Calculated properties

LaAuSn (space group P6$_3$mc), fixed LaAuGe cell by DFT (r2SCAN) => calculated band gap 0.0 eV
ZnAl$_2$S$_4$ (space group Fd-3m) by DFT-PBEsol => calculated band gap 2.4 eV; vs experiment: band gap 3.5 eV (single crystal, 300 K, optical absorption edge)
Mo$_3$Ru$_2$Al (space group P4/mmm), fixed Ta$_3$Ru$_2$Al cell by DFT-PBEsol => calculated band gap 0.0 eV
Rb$_2$PbCl$_6$ (space group Fm-3m) by GLLB-SC => calculated band gap 2.8 eV
antifluorite Mg$_2$Si, +1.5% [001] uniaxial strain by hybrid DFT (HSE06) => calculated band gap 0.5 eV; vs experiment: unstrained Mg2Si (antifluorite, Fm-3m): band gap 0.77 eV (0 K, indirect)
cubic BAs, +1.6% equibiaxial strain in (111) by DFT-PBEsol => calculated band gap 1.0 eV; vs experiment: unstrained BAs (zincblende, F-43m): band gap 1.82 eV
MgBeSe$_2$ (space group P3m1) by hybrid DFT (HSE06) => calculated band gap 3.7 eV
B1 LiCl by DFT (LDA) => calculated band gap 6.5 eV; vs experiment: band gap 9.3 eV (NaCl structure)
AlBNAs (space group R3m), -3% equibiaxial strain in (0001) by HSE06+D3(BJ) => calculated band gap 0.4 eV
InGaAl₂N₄ (space group I-4, No. 82) by GW (G0W0 from PBE) => calculated band gap 3.3 eV
layered alpha-LiAlO$_2$ by PBE+D3 => calculated band gap 6.5 eV
RbO$_3$Cl (space group R3m) by GW (G0W0 from PBEsol) => calculated band gap 8.7 eV